Computed values

trigonal BaSi$_{2}$, 0.5 GPa by PBEsol (remark: without LO-TO splitting) → highest optical phonon frequency at Γ 422 cm-1; vs measured: BaSi2 (orthorhombic, Pnma): highest zone-centre phonon = 486 cm⁻¹ (film, Raman microscopy)
AlMgRu (space group Pmmm) by PBEsol (remark: without LO-TO splitting) → highest optical phonon frequency at Γ 399 cm-1
Ag$_{2}$Zn (space group I4/mmm), +1.2% (100) biaxial strain by MACE-MPA-0 (machine-learned potential) (remark: doubtful: it relaxed to a cell whose proportions differ from the given one's by over 8%; without LO-TO splitting) → highest optical phonon frequency at Γ 146 cm-1
O$_{4}$TiZr (space group Pc) by PBEsol (remark: without LO-TO splitting) → highest optical phonon frequency at Γ 767 cm-1; vs measured: O4TiZr (zirconium titanate, Zr/Ti disordered, Pbcn): highest zone-centre phonon = 790 cm⁻¹ (powder, Raman spectroscopy)